Computed values

crystal, space group, system, theory, remark, result, expt.
Sr3SbO6, "R-3, no. 148", "Y_Sr (site 1 of 2), 1/12 substitution", TM, -, electronic density of states near the Fermi level (within about 0.4 eV) 0.721 states/eV per atom, -
CuCa2O3, "Immm, no. 71", -, r2SCAN+SOC, -, electronic density of states near the Fermi level (within about 0.4 eV) 0.123 states/eV per atom, -
TiRuP, P31m, "As substituting for P (next to 6 Ru and 3 Ti), 1 in 9", r2SCAN+D3(BJ)-ATM, -, electronic density of states near the Fermi level (within about 0.4 eV) 0.598 states/eV per atom, -
NpS, Pm-3m, -, N12, -, electronic density of states near the Fermi level (within about 0.4 eV) 2.409 states/eV per atom; spin polarisation of the electronic states near the Fermi level 85.74 %; largest on-site spin moment 4.299 μ_B, NpS (Fm-3m): ordered moment = 0.9 μB (for Np)
ordered Hf0.5Ti0.5I3, "P-31m, no. 162", "v_I[0], simulation box of 24 atoms", r2SCAN+rVV10, "doubtful: the cells may differ in a second way, such as a distortion that only some of them made, so their differences needn't come from the stated change", electronic density of states near the Fermi level (within about 0.4 eV) 0.226 states/eV per atom; spin polarisation of the electronic states near the Fermi level 36.10 %; total spin magnetic moment of the cell 4.972 μ_B; largest on-site spin moment 1.508 μ_B, -
Ti3Ir2NiGaSi2, Amm2, -, DFT-PBEsol, -, electronic density of states near the Fermi level (within about 0.4 eV) 0.616 states/eV per atom; Voigt–Reuss–Hill shear modulus 90.81 GPa; polycrystalline Young's modulus (Hill) 237.4 GPa; maximum zone-centre vibrational frequency of the computational cell 377.5 cm^-1; Ti3Ir2NiGa3–Ti3Ir2NiSi3 mixing energy (P-62m endmembers as reference) -13.73 meV/atom; Poisson's ratio from the Hill-averaged bulk and shear moduli 0.307, -
TiMoC, R3m, "N substituting for C (site 2 of 2), 1 in 8", DFT-PBEsol, -, electronic density of states near the Fermi level (within about 0.4 eV) 0.720 states/eV per atom, -
Pd6ZrSc, "P4/mmm, no. 123", "v_Zr[0], simulation box of 32 atoms", mTASK, doubtful, electronic density of states near the Fermi level (within about 0.4 eV) 0.606 states/eV per atom, -
SnZnCoRh, "F-43m, no. 216", -, DFT-r2SCAN, -, electronic density of states near the Fermi level (within about 0.4 eV) 0.446 states/eV per atom; spin polarisation of the electronic states near the Fermi level 1.70 %; largest on-site spin moment 1.178 μ_B, -
La4Ge2As, "I-42d, no. 122", "Si_Ge, 1/8 substitution", DFT-r2SCAN, -, electronic density of states near the Fermi level (within about 0.4 eV) 0.709 states/eV per atom, -
Ni2B, "I4/mcm, no. 140", "Na_Ni, 1/16 substitution", DFT-HSE06, -, electronic density of states near the Fermi level (within about 0.4 eV) 0.359 states/eV per atom, -
AlNb4B, "P4/mcc, no. 124", -, DFT (LDA), -, electronic density of states near the Fermi level (within about 0.4 eV) 0.589 states/eV per atom, -
Ir2Si, Pnma, "Ga substituting for Si, 1 in 8", r2SCAN+SOC, -, electronic density of states near the Fermi level (within about 0.4 eV) 0.453 states/eV per atom, -
Pt2Nb2Ca, "Fmmm, no. 69", -, BEEF-vdW, -, electronic density of states near the Fermi level (within about 0.4 eV) 1.149 states/eV per atom, -
La4SbAs2Te, "P2/m, no. 10", -, DFT-HSE06, -, electronic density of states near the Fermi level (within about 0.4 eV) 0.260 states/eV per atom, -
Hf5S3Se5Te2, "P3m1, no. 156", "Se_i[0], simulation box of 45 atoms", rVV10, -, electronic density of states near the Fermi level (within about 0.4 eV) 0.288 states/eV per atom, -